Calculated properties

When the (100) surface of CsNaHgTe2 (space group I-4m2) (4.8 Å film) is calculated with GW (G0W0 from r2SCAN), the theoretical lowest direct band-gap energy E_dir is 3.112 eV.
When gallium(II) oxide (space group Immm, #71) is calculated with SCAN+rVV10, the theoretical lowest direct band-gap energy E_dir is 2.164 eV.
When the (11-20) surface of Mg2Pb2SnS5 (space group R3m) (7.9 Å film) is calculated with HISS (remark: doubtful: the cells may differ in a second way, such as a distortion that only some of them made, so their differences needn't come from the stated change), the theoretical lowest direct band-gap energy E_dir is 2.707 eV.
When the InLaPo2 (110) surface (space group Amm2, #38) (9.7 Å thick) is calculated with r2SCAN, the theoretical lowest direct band-gap energy E_dir is 0.749 eV.
When the calcium dichloride (101) surface (space group P42/mnm, #136) (13.9 Å thick) is calculated with PBEsol, the theoretical lowest direct band-gap energy E_dir is 5.086 eV. Experimentally, bulk CaCl2 (Pnnm) has a band gap of 10.5 eV (single crystal, XPS and quantum yield).
We ran HISS on a (001) slab of LaAuS2 (lanthanum gold sulfide) (space group Pmma, #51) (11.5 Å thick) and found that its theoretical lowest direct band-gap energy E_dir is 1.863 eV.
When a (11-20) slab of KZnSb (potassium zinc antimonide) (space group P-6m2, #187) (4.5 Å thick) is calculated with HSEsol, the theoretical lowest direct band-gap energy E_dir is 1.467 eV.
We ran rev-vdW-DF2 on a two-dimensional structure of zirconium trisulphide (space group P21/m, #11) (2L) and found that its theoretical lowest direct band-gap energy E_dir is 1.153 eV. Experimentally, bulk ZrS3 (ZrSe3 type, P21/m) has a smallest direct gap of 2.57 eV (single crystal, E perpendicular to b, optical absorption).
When a two-dimensional structure of RhTeBr (space group P21/m, #11) (4L) is calculated with HSE06+D3, the theoretical lowest direct band-gap energy E_dir is 1.557 eV.
When lanthanum diarsenide (space group P21/c, #14) is calculated with N12-SX, the theoretical lowest direct band-gap energy E_dir is 1.234 eV.
When the BiAs3Se6 (010) surface (space group P21/m, #11) (7.7 Å thick) is calculated with HSE06, the theoretical lowest direct band-gap energy E_dir is 1.257 eV.
We ran r2SCAN+rVV10 on a (100) slab of BeZn3S4 (beryllium zinc sulfide) (space group I-42m, #121) (10.5 Å thick) and found that its theoretical lowest direct band-gap energy E_dir is 1.742 eV.
When a (100) slab of In2AlAs3 (indium aluminum arsenide) (space group C2, #5) (6.3 Å thick) is calculated with HSE06, the theoretical lowest direct band-gap energy E_dir is 0.926 eV.
When the (11-20) surface of BaAgP (space group P63/mmc) (4.4 Å film) is calculated with HSE06, the theoretical lowest direct band-gap energy E_dir is 1.159 eV.
When Ce2N2Se (space group P-3m1) is calculated with HSE12s, the theoretical lowest direct band-gap energy E_dir is 2.087 eV.
When the Al4GaP2As3 (100) surface (space group I-4m2, #119) (4.0 Å thick) is calculated with HSE06, the theoretical lowest direct band-gap energy E_dir is 2.736 eV.
When Sb6S2Se2Te5 (space group C2/m) is calculated with HSE06+D3(BJ), the theoretical lowest direct band-gap energy E_dir is 0.662 eV.
When Zr2SSe3 (space group Pmn21) is calculated with rev-vdW-DF2, the theoretical lowest direct band-gap energy E_dir is 0.529 eV.
We ran r2SCAN+D4 on Al2Ga2P3As (space group P3m1, #156) and found that its theoretical lowest direct band-gap energy E_dir is 1.856 eV.
When a (010) slab of MgCd2Se3 (magnesium cadmium selenide) (space group Imm2, #44) (6.4 Å thick) is calculated with N12, the theoretical lowest direct band-gap energy E_dir is 1.925 eV.
We ran HISS on GaSF (space group R3m, #160) and found that its theoretical lowest direct band-gap energy E_dir is 5.180 eV.
When the ordered GaP0.6Sb0.4 (100) surface (space group Imm2, #44) (8.1 Å thick) is calculated with HSE06, the theoretical lowest direct band-gap energy E_dir is 1.605 eV.
When the Sr3SiO (001) surface (space group Pnma, #62) (3.5 Å thick) is calculated with r2SCAN, the theoretical lowest direct band-gap energy E_dir is 0.269 eV. Measurements on Sr3SiO (Pnma) find an optical gap of 0.84 eV (from a Tauc plot for a direct gap, at room temperature, by diffuse reflectance, on a pressed powder).
We ran HSE06 on Ca3Ag2F8 (calcium silver fluoride) (space group P2/m, #10) and found that its theoretical lowest direct band-gap energy E_dir is 4.480 eV.